rock-salt lead monoselenide [Fm-3m], (110) face, film thickness 13.2 Å | r²SCAN+rVV10 | ionization energy: 4.8 eV
Li3Sb [Fm-3m], (110) surface, 9.2 Å film | DFT-PBE | calculated E_g^dir: 0.882 eV; vs experiment: Li3Sb (Fm-3m): smallest direct gap = 3.1 eV (film, optical)
Mg5S4Se [R3m], (11-20) face, film thickness 6.0 Å | DFT-PBEsol | γ_surf: 0.6 J/m^2
HfTiSi2 [Pmn21], neutral titanium vacancy (V_Ti), periodic cell with 32 atoms | DFT-PBEsol | average nearest-neighbor outward relaxation at the defect site: -0.080 Å | largest host-atom relaxation distance: 0.128 Å
GeSc2SeTe3 [Imm2], (100) face, film thickness 8.6 Å | DFT (LDA) | γ_surf: 0.4 J/m^2
BiSbSe3 [R3m] | rev-vdW-DF2 | formation energy from the elements: -0.3 eV atom⁻¹
Sc3Ga2N5 [C2/m] | DFT-PBE | average volume per atom: 11 Å3/atom
TaNbO5 [Pm], neutral niobium vacancy (V_Nb), periodic cell with 28 atoms | DFT (LDA) (remark: doubtful: the moment doesn't fit the electron count, so bands are partly filled on this k-mesh) | total spin magnetic moment of the cell: 0.554 Bohr magnetons | largest atomic spin magnetic moment: 0.241 Bohr magnetons
NaMgF3 [Pnma] | HSE06@PBE | calculated E_g: 9.4 eV
Ga8Se5S3, isolated sheet | DFT-PBEsol (remark: doubtful) | ionization energy: 6.0 eV
hexagonal gadolinium sesquioxide, (0001) face, film thickness 17.5 Å | DFT (r2SCAN) | ionization energy: 6.1 eV
ThSbTe [P4/nmm], (100) surface, 6.6 Å film | r²SCAN+SOC | calculated E_g: 0.0 eV
CsFeS2 [Imm2], nitrogen replacing sulfur (N_S) (6-fold site), sublattice concentration 1/16 | DFT (r2SCAN) | substitution energy E_sub: 2.5 eV
WMoS2Se2 [Pm], isolated sheet, 3-layer slab | vdW-DF-cx (remark: doubtful) | ionization energy: 5.9 eV
LaAgCu [P-6m2], (11-20) face, film thickness 9.2 Å | DFT-PBE | vacuum work function: 3.5 eV
BaPtSi3 [I4mm], (100) face, film thickness 8.8 Å | RPBE | vacuum work function: 3.5 eV